According to HSE06, MgCd2S3 in Cmc21 (remark: without LO-TO splitting) has a highest optical phonon frequency at Γ of 337 1/cm. At the r²SCAN level, CrO6ScTe in P-31c (remark: without LO-TO splitting) shows a highest optical phonon frequency at Γ of 748 1/cm. According to r²SCAN, ordered Hg0.2Cd0.8Te in R3m (remark: without LO-TO splitting) has a highest optical phonon frequency at Γ of 157 1/cm. According to HSE06, AgGaS4Zn2 in I-42m (remark: without LO-TO splitting) has a highest optical phonon frequency at Γ of 360 1/cm. At the r²SCAN level, Al5S21Y9 in R3 (remark: without LO-TO splitting) shows a highest optical phonon frequency at Γ of 498 1/cm. According to r2SCAN+U, MnO3Zr in R3c (remark: without LO-TO splitting) has a highest optical phonon frequency at Γ of 735 1/cm. At the HSE06 level, As3Rb2 in Fmmm (remark: without LO-TO splitting) shows a highest optical phonon frequency at Γ of 295 1/cm. According to r²SCAN, pyrochlore Gd2Hf2O7 (remark: without LO-TO splitting) has a highest optical phonon frequency at Γ of 790 1/cm. Measurements on Gd2Hf2O7 (Fd-3m) find a highest zone-centre phonon of 767 cm⁻¹ (powder, Raman). At the HSEsol level, CsErSe2 in R-3m (remark: without LO-TO splitting) shows a highest optical phonon frequency at Γ of 176 1/cm. At the r2SCAN+rVV10 level, Ba3Ge2As4 in P21/c (remark: without LO-TO splitting) shows a highest optical phonon frequency at Γ of 261 1/cm. According to r²SCAN, KNbO(P2O7) in P21/c (remark: without LO-TO splitting) has a highest optical phonon frequency at Γ of 1291 1/cm. At the r²SCAN level, CaHo2N4Zr in Fmm2 (remark: without LO-TO splitting) shows a highest optical phonon frequency at Γ of 537 1/cm. According to r2SCANh, BeP2Si in I-42d (remark: without LO-TO splitting) has a highest optical phonon frequency at Γ of 601 1/cm. According to r2SCANh, orthorhombic perovskite GaNdO3 (remark: without LO-TO splitting) has a highest optical phonon frequency at Γ of 712 1/cm. According to r2SCAN+rVV10, Ba3Lu4O9 in R3 (remark: without LO-TO splitting) has a highest optical phonon frequency at Γ of 696 1/cm. At the r²SCAN level, HfO4Sn in P2/c (remark: without LO-TO splitting) shows a highest optical phonon frequency at Γ of 761 1/cm.